Mn₂CdZnO₄ in I4̄2m (in the Mg₂CdZnO₄ lattice) was studied in HSE06 hybrid DFT, where its largest single-site spin moment (m_max) equals 4.216 Bohr magnetons. ilmenite-type sodium manganese trichloride ((112̄0) plane strained biaxially by +3%) was studied in r2SCAN+rVV10, where its largest single-site spin moment (m_max) equals 4.584 Bohr magnetons. Within optB86b-vdW+U, wurtz-stannite MnCu₂SiS₄ is found to have a largest single-site spin moment (m_max) of 4.505 Bohr magnetons. When it is measured, the ordered moment is 4.1 μB (for Mn, give or take 0.1, at 2 K, by neutron diffraction, on a powder). zircon-type dysprosium vanadate was studied in optB86b-vdW+U, where its largest single-site spin moment (m_max) equals 4.935 Bohr magnetons. In the lab, it shows an ordered moment of 9 μB (for Dy, 1.85 K). Within PBEsol+SOC, gadolinium aluminate in R3̄c is found to have a largest single-site spin moment (m_max) of 6.745 Bohr magnetons and a largest absolute orbital contribution to an atom's magnetic moment of 0.016 Bohr magnetons. As measured, GdAlO3 (Pnma) has an ordered moment of 6.1 μB (for Gd, below 0.83 of the Néel temperature, neutron diffraction). Ba2IrPdO6 in Fm-3m was studied in PBEsol+U (remark: not the ground state; doubtful: a missing or small moment may come from starting with too little spin, or none), where its largest single-site spin moment (m_max) equals 0.000 Bohr magnetons. Within PBEsol+U, Mn3HgTe4 in P1 is found to have a largest single-site spin moment (m_max) of 4.566 Bohr magnetons. Sr2Na2NiO2Se2 in I4/mmm was studied in DFT (PBEsol) (remark: doubtful), where its largest single-site spin moment (m_max) equals 0.742 Bohr magnetons. MnHgCl₂ in C2/m (+2.4% (010) biaxial strain, out-of-plane dimension fixed) was studied in SOGGA11-X, where its largest single-site spin moment (m_max) equals 4.580 Bohr magnetons. MnPtO₃ in R3̄ was studied in r2SCAN meta-GGA, where its largest single-site spin moment (m_max) equals 4.182 Bohr magnetons. Ba₃NiO₄ in R3̄c (uniaxially strained by -2.4% along [112̄0]) was studied in HSEsol, where its largest single-site spin moment (m_max) equals 1.473 Bohr magnetons, its ΔE vs. the undeformed cell equals 3.919 meV/atom and its uniaxial normal stress (compression negative) equals -3.041 GPa. HfVF₆ in Fm3̄m (in the HfNbF₆ lattice) was studied in DFT-LDA, where its largest single-site spin moment (m_max) equals 2.655 Bohr magnetons. Within r2SCAN meta-GGA, CrAu₃ in Pm3̄m (remark: doubtful) is found to have a largest single-site spin moment (m_max) of 4.077 Bohr magnetons. Within DFT-LDA, Rb2CrF5 in P4/mmm is found to have a largest single-site spin moment (m_max) of 2.923 Bohr magnetons. Within DSH, Ag₂MnSiS₃Se in Cm is found to have a largest single-site spin moment (m_max) of 4.631 Bohr magnetons. Within LDA+U+SOC, CsLiMnTe2 in I-4m2 (+1.6% biaxial strain in the (001) plane, other dimensions held) (remark: not the ground state) is found to have a largest single-site spin moment (m_max) of 4.531 Bohr magnetons and a largest absolute orbital contribution to an atom's magnetic moment of 0.017 Bohr magnetons. karelianite (vanadium sesquioxide) ((112̄0) plane strained biaxially by -2%) was studied in HSE06 hybrid DFT (remark: doubtful: it relaxed to a cell whose proportions differ from the given one's by over 8%), where its largest single-site spin moment (m_max) equals 1.656 Bohr magnetons, its ΔE vs. the undeformed cell equals 8.890 meV/atom and its mean in-plane normal stress in the tension-positive convention equals -7.178 GPa. In experiments on unstrained V2O3 (R-3c), the ordered moment is 1.2 μB (for V). Mo₃SSe₃Te₂ in P3m1 (in the Zr₃SSe₃Te₂ lattice) was studied in HSE12s, where its largest single-site spin moment (m_max) equals 2.184 Bohr magnetons. Ba₂LaRuO₆ in R3̄ was studied in optB88-vdW (remark: not the ground state), where its largest single-site spin moment (m_max) equals 1.960 Bohr magnetons. In the lab, Ba2LaRuO6 (P-1) shows an ordered moment of 1.96 μB (powder, for Ru, neutron diffraction). Na₃MnH₆ in R3̄ ((112̄0) plane strained biaxially by -3.6%) was studied in r2SCAN+rVV10, where its largest single-site spin moment (m_max) equals 1.658 Bohr magnetons, its ΔE vs. the undeformed cell equals 6.706 meV/atom and its mean in-plane normal stress in the tension-positive convention equals -3.068 GPa. Cs₂KMoBr₄F₂ in I4/mmm was studied in r2SCAN meta-GGA (remark: doubtful: two programs disagree under PBEsol), where its largest single-site spin moment (m_max) equals 1.871 Bohr magnetons. copper chromium diselenide in R3m (external pressure of 5 GPa) was studied in HSE12, where its largest single-site spin moment (m_max) equals 3.099 Bohr magnetons. Within BLYP+U, NaGdSe₂ in R3̄m ((0001) plane strained biaxially by -1.6%) is found to have a largest single-site spin moment (m_max) of 6.865 Bohr magnetons. Within PBEsol+SOC, CrNi₂ in P6₃/mmc (remark: doubtful) is found to have a largest single-site spin moment (m_max) of 0.056 Bohr magnetons.